First-principles data

Formula & Symmetry & System & Method & Remark & Result & measured \\
\hline
rhombohedral Al3 Ir3 Si1 & R$\bar{3}$m & keeping the Co$_3$Al$_3$Si lattice & HSE06 hybrid DFT & - & bulk modulus K 429 GPa & - \\
monoclinic C$_{10}$H$_6$Al$_2$F$_4$N$_4$ & C2/m & - & HSE06+D3 & - & density ρ 1.652 g/cm^3; mean distance to the closest neighbouring atom 1.284 Å; cell length a 11.27 Å; lattice constant b 9.633 Å; c-axis lattice parameter 5.839 Å; cell angle beta (conventional cell) 98.15 ° & - \\
tetragonal Bi2 Ce1 Co1 Ni1 & P4/nmm & - & r2SCAN meta-GGA & doubtful & magnetic moment per atom 0.0 μB per atom & - \\
triclinic Au1 Lu1 Pd3 & P1 & P1 site ordering, fraction of unlike pairs = 39% & HSE06 hybrid DFT & doubtful: it includes the strain energy of another functional's geometry & energy per atom referenced to the Cm atomic arrangement 7.669 meV atom⁻¹ & - \\
monoclinic As6 Ga4 In3 Sb1 & Cm & - & DFT (PBEsol) & - & V/N 26 Å³ per atom & - \\
orthorhombic Cu2 Ta1 W3 & Cmmm & - & DFT (PBEsol) & - & elastic Debye temperature θ$_D$ 308.2 K & - \\
rhombohedral In1 Sb1 Te1 Zn1 & R3m & keeping the ZnInAsTe lattice & r2SCAN meta-GGA & - & mean distance to the closest neighbouring atom 2.593 Å; average of the 4 shortest interatomic distances from the Sb site 2.648 Å & - \\
Na2MgIBr3 & Immm & at 1.5 GPa & SCAN0 & - & theoretical band gap 5.3 eV & - \\
triclinic C$_{12}$H$_{12}$Br$_2$Cl$_2$CuN$_2$ & P$\bar{1}$ & - & MVS & - & magnetic moment per atom 0.0 μB per atom & - \\
cubic radium oxide (RaO) & F$\bar{4}$3m & - & DFT (PBEsol) & - & bulk modulus K 49 GPa & - \\
trigonal Cr1 N4 Ti1 W2 & P3m1 & -1.2% equibiaxial strain in (0001) & DFT (PBEsol) & - & theoretical band gap 0.0 eV & - \\
trigonal B2 F2 O3 Sr1 & P31m & - & DFT (PBEsol) & - & theoretical band gap 7.1 eV & - \\
Hf2Co2Au & P4/mbm & - & PBEsol+DMFT & - & largest lasting magnetic moment of any d shell in the paramagnetic regime 0.192 μ_B; largest instantaneous d-electron local moment 1.412 μ_B; mass enhancement factor 1.249 & - \\
tetragonal Ga2 Ni1 Pd1 Zr8 & P422 & - & MACE-MPA-0 (machine-learned potential) & - & C44 43.87 GPa; Poisson's ratio ν$_H$ in the Hill approximation 0.355; longitudinal wave velocity of the polycrystalline aggregate 4.634 km s⁻¹; transverse sound velocity v$_t$ of the polycrystalline aggregate 2.199 km s⁻¹; elastic Debye temperature θ$_D$ 271.1 K & - \\
trigonal Co1 Mn2 Pt5 & P3m1 & - & SevenNet-l3i5 (machine-learned potential) & - & C44 29.11 GPa; Poisson's ratio ν$_H$ in the Hill approximation 0.376; longitudinal wave velocity of the polycrystalline aggregate 3.039 km s⁻¹; transverse sound velocity v$_t$ of the polycrystalline aggregate 1.356 km s⁻¹; elastic Debye temperature θ$_D$ 188.1 K & - \\
rhombohedral Ca3 Fe1 Ru1 S8 & R3m & - & DFT-LDA & - & magnetic moment per atom 0.3 μB per atom & - \\
trigonal Gd1 Li3 Sb2 & P$\bar{3}$m1 & keeping the Li$_3$AcSb$_2$ lattice & HSE06 hybrid DFT & - & max. atomic spin moment m$_s$ 6.907 μ_B & - \\
rhombohedral Bi4 Co1 Rh3 S4 & R3 & - & DFT (PBEsol) & doubtful: the gap is so narrow that the bands may be inverted & m$_h$* (harmonic average over directions) 0.367 m_0 & - \\
orthorhombic Al4 Co1 Ni2 Pt1 & Amm2 & - & r2SCAN meta-GGA & - & magnetic moment per atom 0.2 μB per atom & - \\
monoclinic Ga2 In2 S3 Te3 & Cm & - & AK13 & - & theoretical minimum direct band gap 1.095 eV & - \\
orthorhombic Al1 Co1 Ru1 Ti1 & Pmmm & - & PET-OMat-S (machine-learned potential) & - & V/N 13 Å³ per atom & - \\
MnFe2Si & Fm-3m & -1.5% biaxial strain in the (001) plane & r2SCAN meta-GGA & - & V/N 11 Å³ per atom & unstrained MnFe2Si (Fm-3m): volume 10.92 Å³/atom (diffraction) \\
orthorhombic Li1 Mn1 S4 Zr1 & Imma & - & PET-OMat-S (machine-learned potential) & doubtful: it relaxed to a cell whose proportions differ from the given one's by over 8% & E$_f$ -1.2 eV per atom & - \\
tetragonal Cu1 Ga2 Mn1 Ru4 & P4/mmm & - & DFT (PBEsol) & - & density ρ 10.62 g/cm^3; mean distance to the closest neighbouring atom 2.558 Å; cell length a 4.186 Å; c-axis lattice parameter 5.905 Å; average of the 8 shortest interatomic distances from the Ru site 2.562 Å & - \\